DFT results

compound & space group & case & experiment & theory & result \\
\hline
Ti$_{4}$VC$_{2}$N$_{3}$ & R3m & Sn$_{\mathrm{Ti}}$ center (site 1 of 4), site fraction 1/16 & - & DFT-r2SCAN & lattice constant a 3.012 Å; lattice constant c 36.96 Å; mean distance from the doped site to its 6 nearest neighbours 2.191 Å; change in volume per atom 1.711 % \\
Ca$_{2}$Zn$_{3}$In & Cm & - & - & DFT-r2SCAN & lattice constant a 10.72 Å; lattice constant b 4.580 Å; lattice constant c 7.396 Å \\
Na3TeH & P63/mmc & Se substituting for Te, 1 in 6 & - & DFT-r2SCAN & lattice constant a 6.604 Å; lattice constant c 5.458 Å; mean distance from the doped site to its 12 nearest neighbours 3.279 Å; change in volume per atom -2.232 % \\
Pd$_{3}$In & Fmmm & - & - & DFT-r2SCAN & lattice constant a 5.834 Å; lattice constant b 5.836 Å; lattice constant c 7.550 Å; density 11.22 g/cm³; mean distance to the nearest neighbour 2.796 Å; mean distance from In to its 12 nearest neighbours 2.837 Å \\
orthorhombic YVO$_{3}$ & - & As$_{\mathrm{O}}$ center (4-fold site), site fraction 1/24 & - & DFT-r2SCAN & lattice constant a 5.587 Å; lattice constant b 7.796 Å; lattice constant c 5.343 Å; mean distance from the doped site to its 4 nearest neighbours 2.470 Å; change in volume per atom 3.673 % \\
L12 TiPt$_{3}$ & - & In$_{\mathrm{Ti}}$ center, site fraction 1/8 & - & DFT-r2SCAN & lattice constant a 3.932 Å; mean distance from the doped site to its 12 nearest neighbours 2.841 Å; change in volume per atom 0.852 % \\
MnCo2Ge & Fm-3m & Na substituting for Ge, 12.5% Na & - & DFT-PBEsol & lattice constant a 5.662 Å; mean distance from the doped site to its 8 nearest neighbours 2.535 Å; change in volume per atom 0.488 % \\
Rb$_{2}$P$_{3}$ & Fmmm & - & a = 9.01, b = 9.641, c = 14.629 Å (diffraction, on the paper's own axes) & DFT-r2SCAN & lattice constant a 9.015 Å; lattice constant b 9.693 Å; lattice constant c 14.72 Å \\
Sr$_{2}$RhAuN & P4/mmm & O$_{\mathrm{N}}$ center, site fraction 1/6 & - & DFT-r2SCAN & lattice constant a 5.347 Å; lattice constant c 3.818 Å; mean distance from the doped site to its 2 nearest neighbours 2.035 Å; change in volume per atom -0.261 % \\
Pt$_{5}$Al$_{3}$ & Pbam & As$_{\mathrm{Al}}$ center (next to 2 Al and 10 Pt), site fraction 1/12 & - & DFT-r2SCAN & lattice constant a 5.434 Å; lattice constant b 10.91 Å; lattice constant c 3.971 Å; mean distance from the doped site to its 12 nearest neighbours 2.857 Å; change in volume per atom 1.274 % \\
TiTcPtAl & F$\bar{4}$3m & Ge$_{\mathrm{Al}}$ center, 12.5% Ge doping & - & DFT-r2SCAN & lattice constant a 6.132 Å; mean distance from the doped site to its 8 nearest neighbours 2.663 Å; change in volume per atom 0.160 % \\
palmierite-type Ba$_{3}$Nb$_{2}$O$_{8}$ & - & Hf$_{\mathrm{Nb}}$ center, site fraction 1/4 & - & DFT-r2SCAN & lattice constant a 6.079 Å; lattice constant c 21.45 Å; mean distance from the doped site to its 4 nearest neighbours 1.935 Å; change in volume per atom 1.012 % \\
Pt$_{2}$Te$_{3}$ & C2/m & W$_{\mathrm{Pt}}$ center (next to 3 Pt and 3 Te), site fraction 1/12 & - & r²SCAN+rVV10 & lattice constant a 6.970 Å; lattice constant b 4.023 Å; lattice constant c 17.43 Å; mean distance from the doped site to its 6 nearest neighbours 2.663 Å; change in volume per atom 0.827 % \\
HfTaSe2Te2 & P2/m & - & - & r²SCAN+D3(BJ) & lattice constant a 6.431 Å; lattice constant b 3.699 Å; lattice constant c 6.620 Å \\
Ti$_{3}$Ru$_{8}$Al$_{5}$ & I4mm & - & - & DFT-r2SCAN & lattice constant a 4.264 Å; lattice constant c 24.10 Å \\
modified-fluorite RuO$_{2}$ & - & Ca$_{\mathrm{Ru}}$ center, site fraction 1/8 & - & DFT-r2SCAN & lattice constant a 4.912 Å; mean distance from the doped site to its 6 nearest neighbours 2.250 Å; change in volume per atom 4.549 % \\